First-principles data

According to LAK, orthorhombic GaAlAsSb (Pmm2) has a volume per atom of 27.2 Å3/atom.
At the DFT-PBEsol level, tetragonal CaIrMnSi2 (I-4m2) shows a volume per atom of 16.1 Å3/atom.
According to DFT-PBEsol, gamma-magnesium orthogermanate (biaxial ε_∥ = -2%, (001) plane) has a volume per atom of 9.9 Å3/atom. As measured, unstrained Mg2GeO4 (Fd-3m) has a volume of 10.01 Å³/atom (diffraction).
At the DFT-HSE06 level, tetragonal HfZrPb (P4/nmm) shows a volume per atom of 23.5 Å3/atom.
At the DFT-PBEsol level, marcasite-type ruthenium dinitride (pressurized to 3 GPa) shows a volume per atom of 8.7 Å3/atom.
At the DFT-PBEsol level, tetragonal ZrRuZn2 (P4/mmm) shows a volume per atom of 15.4 Å3/atom.
At the MACE-MPA-0 (machine-learned potential) level, trigonal KRhTe2 (P-3m1) shows a volume per atom of 29.3 Å3/atom.
At the DFT-r2SCAN level, cubic Al3InTe4 (Pm-3m) shows a volume per atom of 26.4 Å3/atom.
According to r²SCAN+D3(BJ), monoclinic Sc4O4I3Br (Cm) has a volume per atom of 21.6 Å3/atom.
According to r²SCAN+D3(BJ)+SOC, rhombohedral Bi3AlSe6 (R3m) has a volume per atom of 26.9 Å3/atom.
At the SevenNet-0 (machine-learned potential) level, monoclinic Rb4HClBr2 (P2/m) shows a volume per atom of 39.3 Å3/atom.
At the r²SCAN+rVV10 level, θ-MnN (I4/mmm) (+1.5% uniaxial strain along [110]) shows a volume per atom of 9.2 Å3/atom.
At the SevenNet-l3i5 (machine-learned potential) level, hexagonal LuCuO2 (P6_3/mmc) shows a volume per atom of 14.5 Å3/atom.
According to DFT-r2SCAN, monoclinic Ca2ZnO3 (C2/m) has a volume per atom of 12.3 Å3/atom.
At the DFT-r2SCAN level, tetragonal Ta5V (P4/mmm) (-1.5% strain applied along the [110] axis) shows a volume per atom of 17.2 Å3/atom.
According to r²SCAN+rVV10, Pt2Mo-type VNi2 (Immm) (+3% uniaxial strain along [001]) has a volume per atom of 11.1 Å3/atom. Experimentally, unstrained VNi2 (Immm) has a volume of 11.57 Å³/atom (diffraction).
At the r²SCAN+SOC level, A15 V3Au (Pm-3n) shows a volume per atom of 14.1 Å3/atom. Experimentally, V3Au (Pm-3m) has a volume of 15.57 Å³/atom (diffraction).
At the PET-MAD-S 1.6 (machine-learned potential) level, V2Ga (I4/mmm) shows a volume per atom of 13.7 Å3/atom.
At the DFT-r2SCAN level, monoclinic CaOF (C2/m) shows a volume per atom of 13.1 Å3/atom.
At the DFT-r2SCAN level, tetragonal BSi2P (I-42d) (pressurized to 12 GPa) shows a volume per atom of 14.0 Å3/atom.
At the r²SCAN+SOC level, KAgTe (P-6m2) shows a volume per atom of 32.4 Å3/atom.
At the r²SCAN+SOC level, delafossite PdCoO2 (R-3m) (-0.8% biaxial strain in the (10-10) plane) shows a volume per atom of 10.1 Å3/atom.
According to WC, KC (Immm) has a volume per atom of 25.8 Å3/atom. When KC (C2/m) is measured, the volume is 32.07 Å³/atom (diffraction).
At the optPBE-vdW level, orthorhombic Rh3AsP (I2_12_12_1) shows a volume per atom of 15.1 Å3/atom.